First-principles data

KSc3S5 (space group Pnma, #62), start: r²SCAN
functional: GW (G0W0@r²SCAN)
calculated bandgap: 2.66 eV

YCu2ScTeSe3 (space group Pm, #6)
functional: HSE06
calculated bandgap: 1.19 eV

defect chalcopyrite HgGa2S4 (space group I-4)
functional: HSE06
calculated bandgap: 2.70 eV
experiment: band gap = 2.84 eV (300 K, same data interpreted as direct gap, unpolarized, optical measurements)

Ge2W8Se13S16 (space group P-1, #2)
functional: r²SCAN+rVV10
calculated bandgap: 0.19 eV

GdZr6WO16 (space group I422, #97)
functional: r2SCAN
calculated bandgap: 1.06 eV

Ga2SeS (space group R3m)
functional: HSE06
calculated bandgap: 2.33 eV

sodium bismuthate(V) (NaBiO3) (space group R3c, #161)
functional: HSE06
calculated bandgap: 1.40 eV
experiment: NaBiO3 (R-3): band gap = 2.6 eV

CaGeO3 perovskite (space group Pnma)
functional: r2SCAN
calculated bandgap: 2.83 eV

ordered Ba0.25Ca0.75TeO4 (space group P2, #3)
functional: r2SCAN
calculated bandgap: 2.81 eV

Li2SiTe2Se (space group Cmc21)
functional: r2SCAN
calculated bandgap: 1.72 eV

Ra2InPaO6 (space group Fm-3m, #225)
functional: r2SCAN
calculated bandgap: 3.62 eV

vanadium oxyphosphate (VO(PO4)) (space group P42/mbc, #135)
functional: GW (G0W0@r²SCAN)
calculated bandgap: 3.97 eV

NaMg23ON7F24 (space group P4mm, #99)
functional: HSE06
calculated bandgap: 4.99 eV

BiNb3O10 (space group P-1, #2)
functional: r2SCAN
calculated bandgap: 1.08 eV

BaMg16Zn15Te32 (space group C2)
functional: HSEsol
calculated bandgap: 2.49 eV

Ni2CuAl (space group P-3m1, #164)
functional: r2SCAN
calculated bandgap: 0.00 eV